{"formula": "GaN(101̄0) with one OH on each surface Ga atom and one H on each surface N atom", "xc": "PBEsol ΔSCF on r²SCAN+rVV10 geometries", "remark": "its lab check passed, but had no case like this; its calibration, in a metal, may not carry over", "core-level Ga 2p3/2 binding energy (interior line, about 6 Å deep, from the vacuum level, calibrated to one measured line) [eV]": 1121.91}
{"formula": "Hf2Au", "sg": "I4/mmm", "measured": "a = 3.231, c = 11.606 Å (diffraction)", "xc": "RPBE", "lattice constant a [Å]": 3.274, "lattice constant c [Å]": 11.838}
{"formula": "clean platinum (111) surface", "case": "reaction HfCl4 → HfCl3* + Cl* at a full inhibitor layer of acetylacetone (enol) (bound by Hacac → C5H7O2* + ½ H2; 2.4 per nm²), less one molecule per cell,, 1.67 nm² cell", "xc": "r²SCAN+rVV10", "remark": "not checked against measurements", "reaction energy (from the separated reactants to the adsorbed products) [eV]": -1.84}
{"formula": "alpha-quartz SiO2", "sg": "P3221", "case": "P on Si's site next to interstitial F, charge +1, spin 1/2, about C1 symmetry, nucleus: O with 2 Si at 1.68 to 1.88 Å, with the most spin", "xc": "DD-PBE0 on HSE06 geometries", "remark": "HSE06, which gave the structure, may spread the hole too far", "isotropic ¹⁷O hyperfine coupling a [MHz]": -70.6, "axial ¹⁷O hyperfine coupling b (A∥ = a + 2b) [MHz]": -128, "quadrupole coupling eQVzz/h of ¹⁷O [MHz]": -13.2, "net spin on the atom (in its Voronoi cell) [electrons]": 0.828}
{"formula": "Ir(C2H4)2Cp adsorbed on Al/Ir-terminated IrAl(110)", "xc": "rev-vdW-DF2", "remark": "this method missed its lab check", "formation energy (against Ir(C2H4)2Cp(g)) [eV]": -0.66, "formation energy (against Ir(s), CH4(g) and H2(g)) [eV]": 10.13}
{"formula": "the gas-phase reaction Cu(hfac)2(SMe2) → Cu(hfac)2 + Me2S", "case": "hfac: hexafluoroacetylacetonato", "xc": "PBE0-D3(BJ)", "remark": "this method missed its lab check", "bond dissociation enthalpy at 298 K [kJ/mol]": 54.3, "reaction entropy at 298 K and 1 bar [J/(mol K)]": 149}
{"formula": "amorphous In-Zn-O with In:Zn = 1:3", "case": "O atom (neighbours Zn at 1.88 Å (which has 4 O), Zn at 1.98 Å (4 O), Zn at 2.05 Å (4 O), In at 2.28 Å (6 O)), defect-free, quenched sample 3", "xc": "r²SCAN ΔSCF", "remark": "not checked against measurements; a learned potential made the glass", "core-level O 1s binding-energy shift (relative to its element's mean in the defect-free film) [eV]": -0.20}
{"formula": "amorphous In-Ga-Zn oxide (In:Ga:Zn = 2:2:1)", "case": "O atom (bonded to 1 In and 2 Ga at 1.92 to 2.14 Å), defect-free, quenched sample 6", "xc": "r2SCAN meta-GGA", "remark": "such values missed their lab check; a learned potential made the glass", "quadrupole coupling C_Q of ¹⁷O [MHz]": 5.68, "field-gradient asymmetry η": 0.47}
{"formula": "gaseous InH(NH2)2", "case": "name: diamidohydridoindium", "xc": "ωB97M-V without VV10//ωB97X-D3(BJ)", "remark": "not checked against measurements", "mean static electronic polarizability [Å³]": 8.39}
{"formula": "gaseous SiBrI3", "case": "name: bromotriiodosilane", "xc": "r²SCAN-D4//ωB97X-D3(BJ)", "remark": "this method's mean absolute error is over its lab check's limit", "vertical ionization energy [eV]": 8.94}
{"formula": "Re(0001) with 3.8 Br per nm² on its terrace", "case": "etch step *ReBr2 + *Br → ReBr3(g) (the Re is an adatom, and takes Br from the terrace), 1.05 nm² cell", "xc": "r²SCAN+rVV10", "remark": "other bonds change too; the open-shell product is less sure", "zero-point correction to the reaction energy (to the separated products) [eV]": -0.03}
{"formula": "the gas-phase reaction SnH3(NiPr2) → SnH4 + iPrN=CMe2", "xc": "ωB97M-V//PBE0-D3(BJ)", "remark": "not checked against measurements", "reaction enthalpy at 298 K [kJ/mol]": 51.2, "Gibbs energy of reaction at 298 K and 1 bar [kJ/mol]": 3, "Gibbs energy of reaction at 500 K and 1 bar [kJ/mol]": -30, "Gibbs energy of reaction at 700 K and 1 bar [kJ/mol]": -63}
{"formula": "wurtzite GaN with 16.7% Sc on the cation sublattice", "case": "stress-free, one quasi-random Ga40Sc8N48 cell", "xc": "HSE06 hybrid DFT", "remark": "the same calculation in r2SCAN+rVV10 missed its lab check", "optical permittivity perpendicular to c": 5.24, "optical permittivity along c": 5.38}
{"formula": "interstitial O in amorphous In-Ga-Zn oxide (In:Ga:Zn = 4:1:1)", "case": "at a site where it rests at charge 0 as a peroxide ion, with O bonded to In at 2.15 Å, In at 2.37 Å, and O bonded to In at 2.15 Å, In at 2.28 Å, In at 2.38 Å", "xc": "HSE06 (relaxed in HSE06)", "remark": "a learned potential made the glass; not checked against measurements, and a related check on crystals missed; one site in one model", "effective correlation energy U [eV]": -0.98}
{"formula": "SiC", "sg": "P6₃mc, no. 186", "case": "recoiling C atom, 4H polytype, on one of the polytype's inequivalent sites, bonded to 4 Si, 192-atom cell at 0 K, kicked along [-0.03 -0.97 1 0.8], 57° from pointing at a bonded neighbour, on a line that passes 1.6 Å from the Si atom 4.1 Å ahead, one trajectory after a recoil of 22.6 eV", "xc": "r²SCAN molecular dynamics", "distance of the struck atom from its site (at 2.36 fs) [Å]": 0.44, "distance of the struck atom from its site (at 3.55 fs) [Å]": 0.65, "distance of the struck atom from its site (at 4.78 fs) [Å]": 0.86, "distance of the struck atom from its site (at 7.43 fs) [Å]": 1.27, "distance of the struck atom from its site (at 11.18 fs) [Å]": 1.78, "distance of the struck atom from its site (at 16.42 fs) [Å]": 2.38}
{"formula": "amorphous InGaZnO₄ quenched at 270 K/ps", "case": "In atom (bonded to 5 O; 2.57 Å from the defect) at interstitial H (charge +1; as a hydroxyl; nearest metals In at 2.6 Å, In at 2.7 Å, In at 2.8 Å, Ga at 2.8 Å and Zn at 2.9 Å)", "xc": "HSE06 on r²SCAN geometries", "remark": "such values missed their lab check, which had only other elements; a learned potential made the glass; includes a lasting rearrangement of the glass", "quadrupole coupling C_Q of ¹¹⁵In [MHz]": -175}
{"formula": "isolated system of one neutral silicon atom and one neutral sulfur atom", "case": "lowest electronic state found, head-on collision, by centre-of-mass energy", "xc": "scalar-relativistic PBE0", "remark": "not checked against measurements", "distance of closest approach (at 1 eV) [Å]": 1.468, "distance of closest approach (at 3 eV) [Å]": 1.427, "distance of closest approach (at 10 eV) [Å]": 1.323, "distance of closest approach (at 30 eV) [Å]": 1.153, "distance of closest approach (at 100 eV) [Å]": 0.874, "distance of closest approach (at 300 eV) [Å]": 0.625}
{"formula": "Si-terminated bare CoSi₂(111) surface (outermost trilayer Si-Co-Si)", "case": "C atom (bonded to H and 2 C, and to Co of the surface; one of 2 alike) of intact adsorbed CpH, coverage 0.91 per nm²", "xc": "RPBE ΔSCF on r²SCAN+rVV10 geometries", "remark": "not checked against measurements", "core-level C 1s binding-energy shift (relative to C bonded to H and 2 C in gaseous CpH, 1.35 and 1.46 Å from its heavy neighbours, after adding the adsorbate-free surface's work function) [eV]": -1.18}
{"formula": "Ru(0001), with a quarter layer of O in hcp hollows (2×2)", "case": "surface Ru atom (bonded to 9 Ru, and to Cl of the adsorbate; 1.2 Å below the adsorbate-free surface's top heavy atom; one of 2 alike) beside intact adsorbed ZrCl4, coverage 0.99 per nm²", "xc": "r²SCAN on r²SCAN+rVV10 geometries", "Bader charge of Ru (ground state) [e]": 0.11, "Bader charge of Ru (with the core hole, counting its charge) [e]": -0.18}
{"formula": "amorphous indium gallium zinc oxide with an atomic ratio of In:Ga:Zn = 3:1:1", "case": "In atom (bonded to 5 O; 3.83 Å from the defect) at an O vacancy (charge 0; the missing O was bonded to 3 In and 1 Ga; nearest metals In at 2.1 Å, In at 2.1 Å, Ga at 2.2 Å, In at 2.4 Å and In at 2.6 Å)", "xc": "LAK on r²SCAN geometries", "remark": "such values missed their lab check, which had only other elements; a learned potential made the glass; it may ionize in a larger cell", "quadrupole coupling C_Q of ¹¹⁵In [MHz]": 198}
{"formula": "AlN", "sg": "P63mc", "case": "ordered alloy with Sc on 1 of 2 Al sites, wurtzite structure, neutral AlScN2 cell of symmetry P3m1, Sc fills whole (0001) planes, in tension along [0001], other stresses relaxed", "xc": "r2SCAN meta-GGA", "transverse strain (perpendicular to the load and to [2-1-10], at 1% tensile strain) [%]": -0.3, "transverse strain (perpendicular to the load and to [2-1-10], at 2.5% tensile strain) [%]": -0.8, "transverse strain (perpendicular to the load and to [2-1-10], at 5% tensile strain) [%]": -1.5, "transverse strain (perpendicular to the load and to [2-1-10], at 7.5% tensile strain) [%]": -2.0, "transverse strain (perpendicular to the load and to [2-1-10], at 10% tensile strain) [%]": -2.5, "transverse strain (perpendicular to the load and to [2-1-10], at 12.5% tensile strain) [%]": -2.9}
{"formula": "chlorine-terminated rutile TiO₂ (110) facet with 2.6 bridging and 2.6 singly coordinated Cl per nm²", "case": "etch step *TiCl2 + *O + HF(g) + HF(g) → *TiCl2-F + *O-H + HF(g) (HF splitting its H-F bond over TiCl2 and O, with a second HF as the proton's relay), at a site where one Ti atom starts bonded to O at 1.83, O at 1.84, O at 1.96, O at 2.01, Cl at 2.47, Cl at 2.50 Å, 1.15 nm² cell", "xc": "rev-vdW-DF2//r²SCAN+rVV10", "remark": "not checked against measurements; includes the strain of a crowded layer; other bonds change too; sensitive to the slab's thickness; the product isn't quite the equation's", "reaction energy (from the separated reactants to the separated products) [eV]": -0.45, "reaction energy (from the separated reactants to the adsorbed products, before desorption) [eV]": -1.34, "desorption energy of the gaseous product [eV]": 0.89}
{"formula": "porous OSG (SiCOH) with CH3/Si = 2/3 (Si₂₇C₁₈O₄₅H₅₄ cell)", "case": "one HF molecule", "xc": "transition-state theory on r²SCAN on r²SCAN+rVV10 geometries", "remark": "not checked against measurements; the glass is a bond-switching model; may hold only below about 10^4 Pa; uncertain by an order of magnitude or more; a real film may be far more permeable; in some cells the top is approximate, as no saddle converged, or a lower path may be missing, or one of the path's saddles is unconfirmed, so the barrier may be too low", "log10 of the permeability in mol/(m s Pa) (dilute gas, 25 °C, median over 5 cells)": -11.5}
{"formula": "cleavage of the MoCl(OH)–O bond in gas-phase MoOCl(OH)", "xc": "CCSD(T)//ωB97X-D3(BJ)", "remark": "not checked against measurements; some of this molecule's thresholds have a large triples correction", "bond dissociation energy at 0 K [eV]": 6.82}
{"formula": "wurtzite AlN(0001) film sandwiched between Ti-terminated TiN(111) electrodes under short-circuit conditions", "case": "8 cation planes thick, rock-salt TiN strained to fit the film, abrupt single-domain model", "xc": "self-consistent HSE06 on r²SCAN+rVV10 geometries", "remark": "not checked against measurements; sensitive to spin; a hybrid is unreliable in the metal", "out-of-plane electric field in the film (negative if it opposes the polarization) [MV/cm]": 2.1}
{"formula": "Si at the fcc Ir Σ9 (114)[11̄0] symmetric tilt GB", "case": "one solute atom per 1.25 nm²", "xc": "RPBE", "remark": "the same calculation in r2SCAN missed its lab check", "segregation energy from a substitutional site in bulk Ir (negative if bound) (most stable site) [eV]": -0.87}
{"formula": "Ru₂Si₃ deposition via 2 RuH₂(PF₃)₄(g) + 9 SiH₂Cl₂(g) → Ru₂Si₃(s) + 6 SiHCl₃(g) + 8 PF₃(g) + 8 H₂(g)", "xc": "CCSD(T) with measured sublimation enthalpies and rev-vdW-DF2's formation energy of the solid", "reaction enthalpy at 298 K [eV]": 0.52}
{"formula": "aqueous half-reaction [MoCl2(OH)3(H2O)]⁻ + H⁺ + e⁻ ⇌ [MoCl2(OH)2(H2O)2]⁻", "xc": "r²SCAN-D4/SMD//B3LYP-D4 with 12 explicit outer waters", "remark": "the method's mean absolute error on like measurements is 0.30 V", "standard reduction potential vs SHE [V]": -0.28}
{"formula": "Si₃₆N₂₂C₂₈H₅₄ model of a-SiCN:H at 39 at% H", "case": "reaction Si-CH3 + NH3 → Si-NH2 + CH4 of one molecule with one Si-CH3 bond, at one 1.85 Å bond picked for a low product, with the attacked Si bonded to 2 N and 2 C, and the leaving C to 3 H and 1 Si at angles of 108°, 110° and 114° to the bond", "xc": "r²SCAN+rVV10", "remark": "the glass is a bond-switching model", "zero-point correction to the energy of the molecule beside the bond before it reacts (relative to the free gas and the empty glass) [eV]": 0.08, "zero-point correction to the transition-state energy (relative to the free gas and the empty glass) [eV]": -0.01, "zero-point correction to the reaction energy (from the free gas and the empty glass, with the by-product removed to the gas) [eV]": -0.03}
{"formula": "diamond-cubic Ge", "case": "Taᵢ", "xc": "HSE06 hybrid DFT", "remark": "an unsure finite-size correction; a lower state may be missing; spin-orbit coupling matters here, and is left out; less sure for a partly filled d or f shell; a charge may not be stable; this method missed its lab check", "transition level above valence band (+2/+1) [eV]": 0.20, "transition level below conduction band (+2/+1) [eV]": 0.56}
{"formula": "Cu2O(100) with 5.6 bridging OH per nm² (a model of copper's native oxide)", "case": "reaction O-H* + Hf(MeCp)2Me(OMe) → O-Hf(MeCp)2Me* + MeOH (Hf(MeCp)2Me(OMe) = methoxo(methyl)bis(methylcyclopentadienyl)hafnium), 1.43 nm² cell", "xc": "optB88-vdW//r²SCAN+rVV10", "remark": "r2SCAN+rVV10 missed its lab check on barriers", "activation barrier (from the adsorbed state) [eV]": 0.70, "transition-state energy (relative to the separated reactants) [eV]": -0.53}
{"formula": "thermal ALD of MoSi2 on Si-terminated tetragonal MoSi2(112) from MoF6, then SiH3N(CH3)2", "case": "doses: 10 Pa for 2 s then 100 Pa for 10 s, with 5 s purges", "xc": "a mean-field microkinetic model on RPBE//rev-vdW-DF2 (worse than guessing on published processes)", "remark": "this model missed its lab check; some by-products' volatility is assumed; saturation is unsure, as dense layers rebuild the surface; no growth of MoSi2; that may be false, as this functional puts deposition too far uphill", "net Mo growth per cycle (400 °C) [atoms/nm²]": 0.00, "net Si growth per cycle (400 °C) [atoms/nm²]": 0.00}